DFT-LDA predicts that FeNiO2 (C2/m) (+0.5% uniaxial strain parallel to [010]) has a magnetic moment per atom of 0.00 μB/atom.

DFT (PBEsol) gives CsRbSnBrI5 (Imm2) an a-axis length of 8.077 Å, a length of lattice vector b of 8.106 Å, a c lattice constant of 11.31 Å, a mass density of 4.714 g/cm^3 and an avg. NN distance rNN of 3.069 Å.

GW (G₀W₀@PBE) predicts that AlB2N2P (Cm) has a calculated band gap of 2.40 eV.

PET-MAD-S 1.6 (machine-learned potential) predicts that InScAlN3 (P3m1) has a ΔHf of -1.12 eV per atom.

DFT (PBEsol) predicts that ordered Ga0.5Al0.5N (Cm) (ordered Cm structure with 44% unlike-atom pairs) has a ΔHf of -1.07 eV per atom.

MACE-MPA-0 (machine-learned potential) predicts that CaPdF6 (R-3) ((0001) in-plane biaxial strain of -1%) has an E_strained − E_unstrained of 0.310 meV/atom and a half-trace of the in-plane stress tensor (compression negative) of -0.308 GPa.

SCAN gives VWN2 (P-6m2) a density of states N(E) averaged over approximately EF ± 0.2 eV of 0.485 states/eV per atom and a ⟨vF⟩ of 4.455 10⁵ m/s.

GFN1-xTB (tight binding) gives Ge5Sn7 (Pmm2) a lowest zone-center optical phonon frequency (negative if imaginary) of 15.92 cm^-1.

Experiment gives GaInO3 (β-Ga2O3 type, C2/m) a band gap of 3.3 eV (approximate). GW (G₀W₀@PBEsol) predicts that GaInO3 (P63/mmc) has a calculated minimum direct band gap of 2.721 eV.

In experiments on AlN (F-43m), the smallest direct gap is 5.93 eV (film, spectroscopic ellipsometry). PW91 gives zinc-blende aluminum nitride a calculated minimum direct band gap of 4.188 eV.

DFT (PBEsol) predicts that InGaAlP3 (P3m1) (remark: without LO-TO splitting) has a highest phonon wavenumber at q = 0 (without LO–TO splitting) of 430 cm^-1.

DFT (PBE) predicts that ordered Hg0.5Zn0.5Te (P3m1) has a mass density of 6.534 g/cm^3, an avg. NN distance rNN of 2.736 Å, an a-axis length of 4.524 Å, a c lattice constant of 7.471 Å and a mean Hg-site bond distance (CN = 4) of 2.844 Å.

r2SCAN meta-GGA gives Sc2CH2 (I-4m2) (remark: without LO-TO splitting) a highest phonon wavenumber at q = 0 (without LO–TO splitting) of 1662 cm^-1.

HSE06 hybrid DFT predicts that an atomically thin sheet of VSTe has a magnetic moment per atom of 0.33 μB/atom.

r2SCAN meta-GGA predicts that Sn2BiTaO6 (P4/mmm) (on the lattice of Pb2BiTaO6) has a density of states N(E) averaged over approximately EF ± 0.2 eV of 0.200 states/eV per atom.

r2SCAN meta-GGA predicts that Ge2VAsS5 (P3m1) (with the lattice vectors of Ge2VSbS5) (remark: doubtful: so small a gap may close between the k-points) has a calculated band gap of 0.07 eV.